Simulation summary

Crystal; Space group; Method; Remark; Maximum zone-center phonon frequency (no LO-TO splitting) [cm^-1]; measured
monoclinic K3YF6; -; rev-vdW-DF2; without LO-TO splitting; 452; -
Nb2AlC MAX phase; -; BEEF-vdW; without LO-TO splitting; 627; -
2H-WSe2; #194; PBE0; without LO-TO splitting; 321; highest zone-centre phonon = 310 cm⁻¹ (resonant Raman scattering)
δ-TiN; -; AM05; without LO-TO splitting; 537; -
cubic ZrO2; -; revTPSS; without LO-TO splitting; 562; ZrO2 (monoclinic, P21/c): highest zone-centre phonon = 753 cm⁻¹ (powder, Raman spectroscopy)
chalcopyrite CuGaS2; -; LAK; without LO-TO splitting; 351; highest zone-centre phonon = 372 cm⁻¹ (chalcopyrite, Raman spectroscopy)
wakefieldite-(Nd) (NdVO4); -; RPBE; without LO-TO splitting; 843; highest zone-centre phonon = 871.1 cm⁻¹ (Raman)
cubic SrTiO3; -; LAK; without LO-TO splitting; 532; highest zone-centre phonon = 544 cm⁻¹ (cubic perovskite, single crystal, 300 K, infrared ellipsometry)